Simulation summary

K2PdSe2 in Immm
functional: DFT (r2SCAN)
atomic volume: 27.1 Å3/atom

LiTcNF5 in P-1
functional: DFT (r2SCAN)
atomic volume: 14.0 Å3/atom

Li3Ni2Sc3O8 in F222
functional: r2SCAN+U
atomic volume: 9.8 Å3/atom

NaFePdF6 in P312
functional: DFT (r2SCAN)
atomic volume: 13.5 Å3/atom

TiFeAlC in P4/nmm
functional: DFT (r2SCAN)
atomic volume: 11.7 Å3/atom

CeFeB4 in Cmmm
functional: DFT (r2SCAN)
atomic volume: 10.1 Å3/atom

YNb3O6 in Immm
functional: DFT (r2SCAN)
atomic volume: 12.3 Å3/atom

Cs2TlBiBr6 in Fm-3m
functional: DFT (r2SCAN)
atomic volume: 42.6 Å3/atom

AgCrSe2 in R3m
functional: DFT-PBE
atomic volume: 21.4 Å3/atom
lab value: volume 20.66 Å³/atom (4 K, diffraction)

elpasolite Cs2NaLaI6
functional: r2SCAN+rVV10
atomic volume: 47.2 Å3/atom

orthorhombic LiO2
functional: DFT (r2SCAN)
atomic volume: 9.0 Å3/atom
lab value: volume 9.61 Å³/atom (diffraction)

BaSr4O5 in C2/m
functional: HSEsol
atomic volume: 17.4 Å3/atom